Calculated properties

PET-OMat-S+D3(BJ) (machine-learned potential) run on CsNaPb2Cl6 (space group P4/mmm) finished: K_0 = 20 GPa
PW91 run on TiCdSb2 (space group R3m, #160) finished: calculated energy gap = 0.00 eV
CHGNet 0.3.0+D3(BJ) (machine-learned potential) run on SrCaTi2O6 (space group Cmcm), +2% biaxial strain in the (001) plane finished: mean atomic volume = 11.9 Å^3/atom
PET-MAD-S 1.6 (machine-learned potential) run on Ge2BiSb3S8 (space group C222, #21) finished: mean atomic volume = 23.6 Å^3/atom
optB88-vdW run on Pb5SSe2Te2 (space group R3m, #160), -1.2% equibiaxial strain in (0001) finished: orientationally averaged effective hole mass (harmonic average) = 0.136 m_0, elastic strain energy = 2.019 meV/atom, ⟨σ_∥⟩ (tension positive) = -0.847 GPa
PBEsol run on zinc-blende GaAs (space group F-43m, #216), +2% biaxial strain in (110), no Poisson relaxation finished: elastic strain energy = 8.763 meV/atom, ⟨σ_∥⟩ (tension positive) = 3.119 GPa
PBEsol run on MoSi2-type Hf2Cu (space group I4/mmm), +2.4% uniaxial strain along [001] finished: mean atomic volume = 18.2 Å^3/atom [experimental value: unstrained Hf2Cu (I4/mmm): volume = 18.64 Å³/atom (diffraction)]
PBE+D3(BJ) run on Mo4SSe7 (space group P3m1), +0.5% biaxial strain in the (0001) plane finished: orientationally averaged effective hole mass (harmonic average) = 1.024 m_0, elastic strain energy = 0.557 meV/atom, ⟨σ_∥⟩ (tension positive) = 1.107 GPa
rSCAN run on Ni2CoFe (space group Cmmm, #65) (remark: doubtful: it includes the strain energy of another functional's geometry) finished: ΔE_f = -0.08 eV atom⁻¹
PBE run on KLiNb2O6 (space group R32), at 3 GPa finished: calculated energy gap = 2.05 eV
PBE run on bcc Fe (space group Im-3m) (remark: doubtful) finished: K_0 = 190 GPa [experimental value: bulk modulus = 168 GPa (α, 300 K)]
PBE run on NiPdCoMn (space group Pmm2, #25), +2% equibiaxial strain in (010) finished: density of states within about 0.2 eV of the Fermi energy = 0.795 states/eV per atom, average band velocity magnitude at E_F = 2.724 10⁵ m/s, spin polarization near the Fermi level = -62.97 %, maximum spin magnetic moment on a single atom = 3.671 Bohr magnetons, elastic strain energy = 4.334 meV/atom, ⟨σ_∥⟩ (tension positive) = 2.229 GPa
PET-OMat-S (machine-learned potential) run on LiAgLa (space group P-6m2, #187) finished: ΔE_f = -0.15 eV atom⁻¹
PBE+U run on PbMn2NaF9 (space group C2/c, #15) finished: ΔE_f = -2.82 eV atom⁻¹
revTPSS run on Sn2AgLi (space group P-3m1, #164), external pressure of 1 GPa finished: density of states within about 0.2 eV of the Fermi energy = 0.377 states/eV per atom, average band velocity magnitude at E_F = 9.820 10⁵ m/s
LDA run on NiAs-type MoN (space group P6_3/mmc, #194) finished: density of states within about 0.2 eV of the Fermi energy = 0.482 states/eV per atom, average band velocity magnitude at E_F = 6.779 10⁵ m/s
PBE run on Ru2CaPbO6 (space group I-42m, #121), ε_[100] = -2%, uniaxial finished: density of states within about 0.2 eV of the Fermi energy = 0.535 states/eV per atom, spin polarization near the Fermi level = -40.45 %, maximum spin magnetic moment on a single atom = 0.941 Bohr magnetons, elastic strain energy = 2.232 meV/atom, σ (uniaxial, tension positive) = -2.996 GPa
r2SCAN run on Mn3ZnN (space group Pm-3m) finished: total magnetic moment per atom = 1.79 Bohr magnetons per atom
LDA run on In4TeSe2S (space group P3m1, #156) (remark: doubtful: it includes the strain energy of another functional's geometry) finished: ΔE_f = -0.43 eV atom⁻¹
LDA run on VCaPbO4 (space group I4mm, #107) finished: mean atomic volume = 12.1 Å^3/atom
LDA run on Mg7SeSTe5 (space group Cm) finished: m_e* = 0.19 m_0
r2SCAN+D3(BJ) run on CdSnO3 (space group R32), +2.25% uniaxial strain along [1-100] finished: m_e* = 0.18 m_0
LDA run on Cd3ZnS4 (space group P-43m) finished: K_0 = 73 GPa
LDA run on InBN2 (space group P-6m2, #187) finished: density of states within about 0.2 eV of the Fermi energy = 0.102 states/eV per atom